First-principles data

Ba3(BO3)As [P63/mmc], (11-24) surface
functional: r2SCAN+rVV10
surface energy σ: 0.8 J/m2

rock-salt MgS [Fm-3m]
functional: DFT (r2SCAN)
mass density: 2.66 g/cc
energy relative to competing phases: -842 meV/atom
cohesive energy of the solid: 4.01 eV/atom
lab value: density = 2.68 g/cm³ (cubic, 298 K), cohesive energy = 4.04 eV per atom (with the zero-point energy taken out)